{"compound": "Ta3W2C5", "space_group": "I4/mmm", "system": "-1.6% biaxial strain in the (001) plane", "method": "PET-OMAD-S (machine-learned potential)", "average volume per atom [Å³/atom]": 10}
{"compound": "ordered GaP₀.₄As₀.₆", "space_group": "R3m", "method": "LDA", "average volume per atom [Å³/atom]": 21}
{"compound": "siderite (FeCO₃)", "system": "-0.8% biaxial strain in the (0001) plane", "method": "PBE", "average volume per atom [Å³/atom]": 10, "experiment": "unstrained FeCO3 (R-3c): volume 9.75 Å³/atom (diffraction)"}
{"compound": "Ag2MgHgAs2S6", "space_group": "P1", "system": "+0.75% uniaxial strain along [100]", "method": "PBEsol", "average volume per atom [Å³/atom]": 21}